First-principles data

Task: estimate the r2SCAN result for PbHgTeO6 (P-31c).
Answer: atomic volume 13.8 Å³ per atom

Q: What does r2SCAN+rVV10 give for C16H11NO2 (P-1)?
A: The atomic volume is 9.6 Å³ per atom.

Task: estimate the r2SCAN result for Y2FeIn8 (P4/mmm).
Answer: atomic volume 23.4 Å³ per atom

Q: What does r2SCAN give for Sn2P3O10 (P2_1/m)?
A: The atomic volume is 14.3 Å³ per atom.

Q: What does r2SCAN give for BiAmV2O8 (I-4m2)?
A: The atomic volume is 14.3 Å³ per atom.

Q: What does r2SCAN+rVV10 give for Rb5InI6 (C2/m)?
A: The atomic volume is 47.4 Å³ per atom.

Task: estimate the r2SCAN+rVV10 result for Mg2CdSnCl8 (P2/m).
Answer: atomic volume 24.1 Å³ per atom

Q: What does r2SCAN give for Ca6Ge5N2 (Pmmn)?
A: The atomic volume is 21.6 Å³ per atom.

Task: estimate the r2SCAN+U result for Na3Ni2GaO6 (C2/m).
Answer: atomic volume 10.0 Å³ per atom

Task: estimate the r2SCAN result for RbIrWO6 (Imma).
Answer: atomic volume 14.7 Å³ per atom

Q: What does r2SCAN give for Na2Np2HfS6 (C2/m)?
A: The atomic volume is 24.8 Å³ per atom.

Task: estimate the r2SCAN result for Y4CoCu3 (P4/mmm).
Answer: atomic volume 20.5 Å³ per atom

Task: estimate the r2SCAN result for RaAmF5 (C2/c).
Answer: atomic volume 16.8 Å³ per atom

Q: What does r2SCAN give for Ce2CuO2Se2 (P4_2/nmc)?
A: The atomic volume is 18.4 Å³ per atom.

Q: What does r2SCAN give for AuSn2S (R-3m)?
A: The atomic volume is 22.9 Å³ per atom.

Q: What does r2SCAN give for CaNiGe2 (Cmcm)?
A: The atomic volume is 18.2 Å³ per atom.

Q: What does r2SCAN give for YGa3Al2 (C2/c)?
A: The atomic volume is 19.1 Å³ per atom.

Q: What does r2SCAN+rVV10 give for TlAgCeCl6 (P-31c)?
A: The atomic volume is 30.7 Å³ per atom.

Q: What does r2SCAN give for Pd6Ag5Zn (Cmmm)?
A: The atomic volume is 15.7 Å³ per atom.

Task: estimate the r2SCAN result for ScRh2Ir (Cmmm).
Answer: atomic volume 14.8 Å³ per atom

Q: What does r2SCAN give for Zr3TaFe8 (R3m)?
A: The atomic volume is 14.5 Å³ per atom.

Q: What does r2SCAN give for VIr2Zn (P4/mmm)?
A: The atomic volume is 13.7 Å³ per atom.

Q: What does r2SCAN give for Cu3Ga (Imm2)?
A: The atomic volume is 12.2 Å³ per atom.

Q: What does r2SCAN give for Ba5Ga5As (P-6m2)?
A: The atomic volume is 29.7 Å³ per atom.

Q: What does r2SCAN+U give for TiW(PO4)3 (R3c)?
A: The atomic volume is 13.6 Å³ per atom.

Q: What does r2SCAN give for Ca3Ti2O7 (Pbcn)?
A: The atomic volume is 11.9 Å³ per atom.

Task: estimate the r2SCAN result for Pd6Ge2S (P-62m).
Answer: atomic volume 15.0 Å³ per atom

Q: What does r2SCAN give for Li2IrGa (F-43m)?
A: The atomic volume is 13.1 Å³ per atom.
Experimentally, Li2IrGa (Fm-3m) has a volume of 13.77 Å³/atom (diffraction).

Q: What does r2SCAN give for NaPu2F7 (R-3m)?
A: The atomic volume is 15.8 Å³ per atom.

Task: estimate the r2SCAN result for Ti8V2Co (C2/m).
Answer: atomic volume 15.9 Å³ per atom

Q: What does r2SCAN give for La2Pt4Zn3Al (P-4m2)?
A: The atomic volume is 19.2 Å³ per atom.

Task: estimate the r2SCAN result for LaPd4ZnAl2 (R-3m).
Answer: atomic volume 17.6 Å³ per atom